DFT results

* SrAu2ThO4 [C2/m], element: Th: PBEsol, harmonic lowest optical phonon at Γ (negative if imaginary) by PBEsol 55 cm⁻¹, highest phonon at Γ without the LO shift by PBEsol 654 cm⁻¹, lowest phonon among the waves that double the cell (negative if imaginary) by PBEsol 7 cm⁻¹, most imaginary phonon (negative, or 0 if there is none) by PBEsol 0 cm⁻¹, top of the phonon spectrum by PBEsol 667 cm⁻¹, mean phonon frequency by PBEsol 255 cm⁻¹
* CaNiSi3 [Cmmm]: DFT (r2SCAN) density 3.65 g/cm³, cohesive energy 4.64 eV/atom, states at Fermi level 0.282 per eV per atom
* Lu3Bi2Zr3O8 [P4/mmm]: DFT (r2SCAN) volume 15 Å³/atom
* IrPt2B2 [P6_3/mmc]: DFT (LDA) energy of formation -0.2 eV/atom
* BeSiN2 [Cmmm]: DFT (r2SCAN) density 3.14 g/cm³, energy above competing phases 54 meV/atom, cohesive energy 5.86 eV/atom; vs experimental value: BeSiN2 (wurtzite, P63mc): density = 3.24 g/cm³ (calculated from lattice parameters, X-ray)
* Li2FeSiO4 [P-42m]: r2SCAN+U net moment 0.0 μB/atom
* SrAlSbTe4 [P2_1]: DFT (r2SCAN) volume 35 Å³/atom
* Cr2CBr2 [P-3m1]: r2SCAN+rVV10 theoretical band gap 1.1 eV
* Li4YScSi4 [P4/mmm]: DFT (PBE) density 2.64 g/cm³, energy above competing phases 64 meV/atom, cohesive energy 3.75 eV/atom, states at Fermi level 0.29 per eV per atom
* Mn3Pt2Te6I2 [P-3m1]: r2SCAN+rVV10 (remark: the magnetic order is undecided) net moment 0.4 μB/atom
* CaBiO2Cl [Pnma], no spin: r2SCAN+rVV10 density 5.30 g/cm³, cohesive energy 4.60 eV/atom
* TiTaC2 [P6_3/mmc]: DFT (r2SCAN) energy of formation -0.8 eV/atom
* Lu2NiSn6 [Cmmm]: DFT (PBE) energy of formation -0.4 eV/atom
* ordered Zr0.5Ti0.5F3 [Fm-3m]: DFT (r2SCAN) energy of formation -3.7 eV/atom
* Cs4RbGdTe4 [I222]: DFT (PBE) energy of formation -1.2 eV/atom
* NaCuSe [P4/nmm]: hybrid DFT (HSE06) theoretical least direct gap 1.19 eV, density 4.80 g/cm³, energy above competing phases 10 meV/atom
* Sr2SiS4 [Pnma]: r2SCANh theoretical least direct gap 4.12 eV, density 2.80 g/cm³, energy above competing phases 23 meV/atom; vs experimental value: Sr2SiS4 (monoclinic P21/m): band gap = 4.35 eV (powder, diffuse reflectance); Sr2SiS4 (monoclinic, P21/m): density = 3.18 g/cm³ (direct density measurement)
* V2FePt3 [Cmmm]: DFT (r2SCAN) net moment 0.0 μB/atom
* CoTcI6 [R3]: r2SCAN+U+rVV10 theoretical band gap 1.0 eV
* LuIr2Ge2 [P4/nmm]: DFT (PBE) density 13.14 g/cm³, energy above competing phases 91 meV/atom, cohesive energy 5.93 eV/atom, states at Fermi level 0.48 per eV per atom
* Zn2Mn3O5 [Cm]: r2SCAN+U net moment 0.0 μB/atom
* Cs2Pd3Se4 [Fmmm]: r2SCAN+rVV10 density 5.89 g/cm³, energy above competing phases -77 meV/atom, cohesive energy 3.71 eV/atom
* Rb2CdO2 [Pbcn]: r2SCAN+rVV10 volume 21 Å³/atom
* orthorhombic YMnO3 [Pnma]: r2SCAN+U spin polarisation of a current along its best direction 0.0 %, largest altermagnetic splitting 0.00 eV, mean altermagnetic splitting 0.000 eV, lead of the best altermagnetic order over the best other -4.8 meV per magnetic atom
* TaPO2N2 [I41md], compare: mixture: PBEsol against the same mixture energy in PBEsol above the mixture of its competing phases 26 meV per atom
* LiNbN2 [Pmma]: DFT (r2SCAN) density 4.58 g/cm³, energy above competing phases 15 meV/atom, cohesive energy 5.52 eV/atom
* ReP4 [Pbca]: hybrid DFT (HSE06) theoretical least direct gap 1.49 eV, theoretical band gap with spin-orbit coupling 1.39 eV
* SrCaFe2O5 [Cc]: r2SCAN+U density 4.53 g/cm³
* Ba3Ga2O5Cl2 [I4/mmm]: DFT (r2SCAN) net moment 0.0 μB/atom
* Sr2FeTaO6 [P4/mbm]: r2SCAN+U theoretical least direct gap 2.18 eV; vs experimental value: Sr2FeTaO6 (alloy, Pnma): band gap = 2.08 eV (nanostructure, diffuse reflectance)
* Mn3O2Cl2 [R-3m]: r2SCAN+rVV10 volume 15 Å³/atom
* CaMn4O8 [P-1]: r2SCAN+U energy of formation -2.1 eV/atom